Task: estimate the HSE06 result for Ge₂Hf₂Pd₄Si₂Zr (space group Immm) (constrained to the Hf₂ZrNi₄Ge₂Si₂ lattice).
Answer: D(E) averaged from about 0.4 eV below to about 0.4 eV above E_F 0.169 states/eV per atom

Q: What does r2SCAN give for In₃Sc₅ (space group P6₃/mcm)?
A: The D(E) averaged from about 0.4 eV below to about 0.4 eV above E_F is 0.990 states/eV per atom.

Q: What does r2SCAN give for Fe4CoNi15 (space group P4/mmm) (-3% uniaxial strain along [110])?
A: The D(E) averaged from about 0.4 eV below to about 0.4 eV above E_F is 0.701 states/eV per atom, the DOS spin polarization near E_F is -60.44 %, the maximum spin magnetic moment on a single atom is 3.195 μ_B, the E_strain is 10.66 meV atom⁻¹ and the uniaxial stress (tension positive) is -10.87 GPa.

Task: estimate the GAM result for MnCo4Te6 (space group R-3) (-3% biaxial strain in the (0001) plane) (remark: not the ground state).
Answer: D(E) averaged from about 0.4 eV below to about 0.4 eV above E_F 0.760 states/eV per atom, DOS spin polarization near E_F -5.50 % and maximum spin magnetic moment on a single atom 3.327 μ_B

Q: What does SCAN give for CrNi (space group P4/mmm)?
A: The D(E) averaged from about 0.4 eV below to about 0.4 eV above E_F is 0.729 states/eV per atom, the DOS spin polarization near E_F is 9.65 % and the maximum spin magnetic moment on a single atom is 1.748 μ_B.

Task: estimate the rSCAN result for Ag5Pd5Sn2 (space group Pmmm).
Answer: D(E) averaged from about 0.4 eV below to about 0.4 eV above E_F 0.327 states/eV per atom

Q: What does r2SCAN give for BC₂Sc₂Ta₂ (space group P1) (constrained to the Sc₂Mo₂BC₂ lattice)?
A: The D(E) averaged from about 0.4 eV below to about 0.4 eV above E_F is 0.416 states/eV per atom.

Task: estimate the PBEsol result for AlO₄W (space group C2/m).
Answer: D(E) averaged from about 0.4 eV below to about 0.4 eV above E_F 0.398 states/eV per atom and relative energy E_rel (reference: P21/c ordering) 22.12 meV atom⁻¹

Q: What does PBEsol give for Fe₃Mn₃Ni₄Pd₂ (space group P2/m)?
A: The D(E) averaged from about 0.4 eV below to about 0.4 eV above E_F is 0.862 states/eV per atom, the DOS spin polarization near E_F is -28.77 % and the maximum spin magnetic moment on a single atom is 3.344 μ_B.

Q: What does PBEsol give for CoCu₂Se₄Si (space group Pmn2₁) (remark: not the ground state)?
A: The D(E) averaged from about 0.4 eV below to about 0.4 eV above E_F is 0.454 states/eV per atom, the DOS spin polarization near E_F is -55.29 % and the maximum spin magnetic moment on a single atom is 1.966 μ_B.

Q: What does WC give for Si8Ge3C3Sn2 (space group Pm) (at 1.5 GPa)?
A: The D(E) averaged from about 0.4 eV below to about 0.4 eV above E_F is 0.132 states/eV per atom.

Task: estimate the PBEsol result for Mo₃ReSn₄W₄ (space group Amm2) (-0.75% equibiaxial strain in (100)).
Answer: D(E) averaged from about 0.4 eV below to about 0.4 eV above E_F 0.426 states/eV per atom, E_strain 2.211 meV atom⁻¹ and average of the two in-plane principal stresses (tension taken as positive) -2.696 GPa

Q: What does MS1 give for L12 LaSn3 (space group Pm-3m)?
A: The D(E) averaged from about 0.4 eV below to about 0.4 eV above E_F is 0.555 states/eV per atom.

Task: estimate the r2SCAN result for Al₈Co₄IrNi₂Pt (space group Fmm2).
Answer: D(E) averaged from about 0.4 eV below to about 0.4 eV above E_F 0.299 states/eV per atom, DOS spin polarization near E_F 19.60 % and maximum spin magnetic moment on a single atom 0.964 μ_B

Task: estimate the optB88-vdW result for HfNi₃P₄PdTi₂ (space group Pm) (P = 2 GPa).
Answer: D(E) averaged from about 0.4 eV below to about 0.4 eV above E_F 0.381 states/eV per atom

Q: What does PBEsol give for dhcp cobalt metal (space group P6₃/mmc) (alternating spin-up and spin-down (11-20) planes)?
A: The D(E) averaged from about 0.4 eV below to about 0.4 eV above E_F is 2.300 states/eV per atom, the maximum spin magnetic moment on a single atom is 0.000 μ_B and the relative energy (reference: run with ferromagnetic initial moments) is 152.3 meV per Co atom.
Experimentally, Co (phase not stated) has an ordered moment of 1.71 μB (for Co, spin moment, 3d plus 4s, neutron diffraction).

Q: What does MS0 give for 4Hb-TaSe2 (space group P63/mmc) (-1.6% uniaxial strain along [11-20])?
A: The D(E) averaged from about 0.4 eV below to about 0.4 eV above E_F is 0.525 states/eV per atom.

Task: estimate the HSEsol+SOC result for Zr3TaC2 (space group P-3m1).
Answer: D(E) averaged from about 0.4 eV below to about 0.4 eV above E_F 0.535 states/eV per atom

Q: What does r2SCAN give for Pt10NiPd (space group Cm) (remark: doubtful)?
A: The D(E) averaged from about 0.4 eV below to about 0.4 eV above E_F is 0.965 states/eV per atom, the DOS spin polarization near E_F is -5.89 % and the maximum spin magnetic moment on a single atom is 1.163 μ_B.

Task: estimate the MS-B86bl result for ordered Ta₀.₇₅Nb₀.₂₅Co₂Ga (space group Pm-3m) (FM spin arrangement).
Answer: D(E) averaged from about 0.4 eV below to about 0.4 eV above E_F 0.235 states/eV per atom, DOS spin polarization near E_F 95.51 % and maximum spin magnetic moment on a single atom 1.089 μ_B

Task: estimate the r2SCAN result for Zr8Co3Cu (space group C222) (+1% biaxial strain in the (010) plane, other dimensions held).
Answer: D(E) averaged from about 0.4 eV below to about 0.4 eV above E_F 1.158 states/eV per atom, E_strain 2.690 meV atom⁻¹ and average of the two in-plane principal stresses (tension taken as positive) 2.245 GPa

Q: What does r2SCAN give for Mg2HgSe3 (space group C2/m)?
A: The D(E) averaged from about 0.4 eV below to about 0.4 eV above E_F is 0.198 states/eV per atom.

Q: What does HSE06 give for Al₂IrMn₂PtRh₂ (space group P-4m2) (ordering with P-4m2 symmetry, 67% of pairs unlike)?
A: The D(E) averaged from about 0.4 eV below to about 0.4 eV above E_F is 0.142 states/eV per atom, the DOS spin polarization near E_F is 22.05 % and the maximum spin magnetic moment on a single atom is 4.180 μ_B.

Q: What does r2SCAN give for LaMn₂O₇Sr₂ (space group I4mm) (alternating spin-up and spin-down (110) planes)?
A: The D(E) averaged from about 0.4 eV below to about 0.4 eV above E_F is 0.107 states/eV per atom, the maximum spin magnetic moment on a single atom is 3.318 μ_B and the total energy relative to the ferromagnetically initialized calculation is 98.96 meV per Mn atom.
In the lab, LaMn2O7Sr2 (bilayer Ruddlesden-Popper, tetragonal, type-A AFM, I4/mmm) shows an ordered moment of 2.63 μB (for Mn, 20 K, single crystal neutron diffraction).

Task: estimate the r2SCAN result for CrIrTiZn (space group F-43m) (moments aligned in the same direction).
Answer: D(E) averaged from about 0.4 eV below to about 0.4 eV above E_F 0.190 states/eV per atom, DOS spin polarization near E_F 27.53 % and maximum spin magnetic moment on a single atom 2.990 μ_B

Task: estimate the BEEF-vdW result for PtSe₄Ti (space group P-3m1) (constrained to the TiPtS₄ lattice).
Answer: D(E) averaged from about 0.4 eV below to about 0.4 eV above E_F 0.314 states/eV per atom

Task: estimate the TM result for Ba₂O₆ScSn (space group P4/mmm) (ordering with P4/mmm symmetry, 33% of pairs unlike).
Answer: D(E) averaged from about 0.4 eV below to about 0.4 eV above E_F 0.717 states/eV per atom

Q: What does HSE06 give for Nb₁₀Pb₇ (space group P-31m) ((0001)-plane biaxial strain: -2.4%, cell clamped out of plane)?
A: The D(E) averaged from about 0.4 eV below to about 0.4 eV above E_F is 0.473 states/eV per atom, the E_strain is 24.65 meV atom⁻¹ and the average of the two in-plane principal stresses (tension taken as positive) is -8.458 GPa.

Task: estimate the rVV10 result for TaNbVWTe8 (space group Cm) (+4.5% biaxial strain in the (100) plane, other dimensions held).
Answer: D(E) averaged from about 0.4 eV below to about 0.4 eV above E_F 0.628 states/eV per atom, DOS spin polarization near E_F -7.49 %, maximum spin magnetic moment on a single atom 1.432 μ_B, E_strain 41.31 meV atom⁻¹ and average of the two in-plane principal stresses (tension taken as positive) 4.898 GPa

Q: What does r²SCAN+D3(BJ) give for C₂H₄Sb₄ (space group P2₁/c)?
A: The D(E) averaged from about 0.4 eV below to about 0.4 eV above E_F is 0.138 states/eV per atom.

Task: estimate the r²SCAN-L result for Zr6FeCd5 (space group Immm).
Answer: D(E) averaged from about 0.4 eV below to about 0.4 eV above E_F 0.759 states/eV per atom

Q: What does r2SCAN give for AlCo₂Mn (space group P4₂/mmc) (remark: doubtful: the average over energy may be far from the value at the Fermi level itself, and can even change the other way)?
A: The D(E) averaged from about 0.4 eV below to about 0.4 eV above E_F is 0.697 states/eV per atom.